Simulation summary

DFT-PBEsol run on Zn3Ag3Mg (#176), (0001) surface plane, 9.0 Å slab finished: computed bandgap = 0.00 eV
BEEF-vdW run on IrHfGe (#186), neutral vacancy on the Ir sublattice, supercell size: 36 atoms finished: density of states within about 0.4 eV of the Fermi energy = 0.558 states/eV per atom
DFT-HSE06 run on Zn4Cu7Ni (#2), neutral vacancy on the Zn sublattice (site 2 of 2), 24-atom host supercell, chemical potentials taken from the elemental phases (remark: doubtful: it includes the strain energy of another functional's geometry) finished: defect formation enthalpy ΔHf = 1.12 eV
DFT-HSE06 run on Y2Sb (#129), (100) surface plane, 11.0 Å slab finished: vacuum work function = 3.31 eV
DFT-HSE06 run on B11 TiAu (P4/nmm), Sc substituting for Au, 1 in 16 finished: substitution energy = 1.10 eV
r2SCAN+SOC run on Sn2V5Ti (#115), Ta dopant on a Ti site, 1 in every 4 substituted finished: density of states within about 0.4 eV of the Fermi energy = 1.270 states/eV per atom
DFT-r2SCAN run on ordered AlP0.25As0.75 (#115), Ge dopant on a P site, 1 in every 4 substituted finished: lattice parameter a = 3.977 Å, cell parameter along the c axis = 11.38 Å, average of the 4 shortest interatomic distances from the doping site = 2.470 Å, change in average atomic volume = 1.032 %
PBEsol+DMFT run on V2TaN (#12), (001) surface plane, 11.2 Å slab finished: largest long-lived d-shell local moment in the paramagnetic state = 2.089 μB, maximum instantaneous local moment of a d shell = 2.676 μB
DFT-PBEsol run on Ni4Pt5Fe4 (#87), (101) surface plane, 6.9 Å slab finished: net magnetic moment μ = 1.30 μ_B/atom
DFT-PBEsol run on Pd5Fe4 (#139) (remark: doubtful: the cell is unstable against strain in DFT) finished: c11 = 164.4 GPa, c12 = 253.6 GPa, c13 = 169.4 GPa, c33 = 227.8 GPa, c44 = 77.07 GPa
DFT-HSE06 run on ordered FeSi4As1.5P2.5 (#1) finished: median optical transition energy = 4.788 eV
DFT-r2SCAN run on SnCoTi (#62) finished: mean atomic volume = 16.8 Å³/atom [experimental value: SnCoTi (F-43m): volume = 18.08 Å³/atom (diffraction)]
DFT-PBEsol run on ordered Hg0.4Zn0.1Cd0.5S0.6Te0.4 (#8) finished: mixing energy relative to Hg2Cd3S3Te2 and Hg2Zn3S3Te2 in the R3m structure = -9.776 meV atom⁻¹
DFT (LDA) run on In4HgP4S (#160), (11-20) surface plane, 8.3 Å slab (remark: doubtful: it includes the strain energy of another functional's geometry) finished: surface energy = 0.67 J/m²
HSEsol run on Sn4Au3CaBa2 (#115), neutral antisite Ca on the Ba sublattice, supercell size: 30 atoms finished: density of states within about 0.4 eV of the Fermi energy = 0.409 states/eV per atom
DFT (LDA) run on lead(II) sulfide (PbS) (#194) finished: formation enthalpy = -0.57 eV per atom [experimental value: PbS (Fm-3m): formation enthalpy = -100.4 kJ/mol (298 K)]